Calculated properties

At the CHGNet 0.3.0 (machine-learned potential) level, Zr2TiPtSi4 (space group Pm) (-1% biaxial strain in the (100) plane) shows an atomic volume of 16.4 Å^3/atom.
According to PBE, GaIn₂P₃ (space group P3m1, no. 156) has an atomic volume of 24.9 Å^3/atom.
According to MACE-MPA-0 (machine-learned potential), AlCuPt₂ (space group P4/mmm, no. 123) ([110] axis strained uniaxially by -1.5%) has an atomic volume of 14.0 Å^3/atom.
According to PET-MAD-S 1.6+D3(BJ) (machine-learned potential), ScBiAl2O6 (space group R3) (-1.6% uniaxial strain along [1-100]) has an atomic volume of 10.2 Å^3/atom.
At the PBEsol level, As₂GaIn₆P₅ (space group I4mm, no. 107) shows an atomic volume of 20.6 Å^3/atom.
According to r²SCAN, ordered In₀.₂₅Sc₀.₅Al₀.₂₅N (space group P4̄m2, no. 115) (biaxial ε∥ = +1.5%, (001) plane) has an atomic volume of 13.7 Å^3/atom.
At the PET-OMAD-S (machine-learned potential) level, Cu₅Pt (space group C2/m, no. 12) shows an atomic volume of 12.0 Å^3/atom.
According to PBEsol, IrSn₂ (space group Fm3̄m, no. 225) (P = 1 GPa) has an atomic volume of 21.1 Å^3/atom. In experiments on IrSn2 (Fm-3m) at ambient pressure, the volume is 21.22 Å³/atom (diffraction).
According to PBEsol, GeSi₂ (space group Imm2, no. 44) (biaxial ε∥ = -0.8%, (001) plane) has an atomic volume of 20.6 Å^3/atom.
According to r²SCAN, GaO₂Tl (space group Fd3̄m, no. 227) (P = 5 GPa) has an atomic volume of 17.2 Å^3/atom.
At the r²SCAN level, NiSi₄Ti (space group Amm2, no. 38) (P = 8 GPa) shows an atomic volume of 12.5 Å^3/atom.
According to SevenNet-l3i5+D3(BJ) (machine-learned potential), ordered W₀.₇₅Mo₀.₂₅S₀.₇₅Se₁.₂₅ (space group P3m1, no. 156) has an atomic volume of 19.0 Å^3/atom.
According to SevenNet-l3i5 (machine-learned potential), Na3PaF8 (space group I4/mmm) (+2.4% uniaxial strain along [001]) has an atomic volume of 14.2 Å^3/atom. Experimentally, unstrained Na3PaF8 (I4/mmm) has a volume of 13.38 Å³/atom (100 K, diffraction).
According to MACE-MPA-0 (machine-learned potential), hafnium(III) nitride (space group P6₃/mmc, no. 194) ([0001] axis strained uniaxially by +2.4%) has an atomic volume of 11.8 Å^3/atom. In experiments on unstrained HfN (Fm-3m), the volume is 11.53 Å³/atom (diffraction).
At the GFN1-xTB (tight binding) level, ordered In₀.₇₅Al₀.₂₅N (space group Cm, no. 8) shows an atomic volume of 16.1 Å^3/atom.
According to rev-vdW-DF2, BiGeSbTe₄ (space group R3m, no. 160) (biaxial ε∥ = +2%, (0001) plane) has an atomic volume of 32.5 Å^3/atom.